{"formula": "Hg2STe", "sg": "R-3m", "xc": "DFT (PBEsol)", "density of states within about 0.2 eV of the Fermi level [states/eV per atom]": 0.523, "mean Fermi velocity [10⁵ m/s]": 6.056, "energy relative to the Pmmn structure [meV/atom]": 16.07}
{"formula": "FeCoPtNi", "sg": "Pmmm", "case": "+1.6% biaxial strain in the (001) plane", "experiment": "unstrained FeCoPtNi (alloy, Fm-3m): saturation moment per atom = 1.452 μB (50 K, isothermal magnetization)", "xc": "DFT (PBE)", "net magnetic moment [μB per atom]": 1.41}
{"formula": "SnSiGeO6", "sg": "P1", "xc": "PET-OMat-S (machine-learned potential)", "volume [Å³ per atom]": 15.2}
{"formula": "Co2OS", "sg": "R3m", "xc": "DFT (PBE)", "density of states within about 0.2 eV of the Fermi level [states/eV per atom]": 1.832, "mean Fermi velocity [10⁵ m/s]": 1.003, "largest spin moment on one atom [μB]": 1.947}
{"formula": "WSe3", "sg": "P4/nmm", "xc": "SevenNet-l3i5 (machine-learned potential)", "energy relative to the P4/ncc structure [meV/atom]": 180.1}
{"formula": "K3CrF7", "sg": "P4/mbm", "xc": "revPBE", "remark": "doubtful: it includes the strain energy of another functional's geometry", "formation energy [eV per atom]": -2.80}
{"formula": "Bi2S3", "sg": "R-3m", "xc": "PBE+D3(BJ)", "elastic constant C33 [GPa]": 41.15, "elastic constant C44 [GPa]": 23.83, "Poisson's ratio (Hill average)": 0.238}
{"formula": "GeS", "case": "2D form, -0.5% biaxial strain in its plane", "xc": "PBEsol+D3(BJ)", "remark": "doubtful: it relaxed to a cell whose proportions differ from the given one's by over 8%", "electron affinity [eV]": 3.36}
{"formula": "Zr3Sc", "sg": "Pm-3m", "xc": "PET-MAD-S 1.6 (machine-learned potential)", "volume [Å³ per atom]": 23.7}
{"formula": "InCl", "sg": "Cmcm", "case": "-1.2% uniaxial strain along [010]", "xc": "DFT (PBEsol)", "remark": "doubtful", "mean electronic relative permittivity": 7.450, "long-wavelength refractive index (mean over directions)": 2.729}
{"formula": "Fe4Co3Pd", "sg": "P4/mmm", "xc": "DFT (PBE)", "net magnetic moment [μB per atom]": 2.13}
{"formula": "Sb2TiAlO6", "sg": "Pmm2", "case": "on the lattice of Sb2TiFeO6", "xc": "DFT (PBEsol)", "net magnetic moment [μB per atom]": 0.07}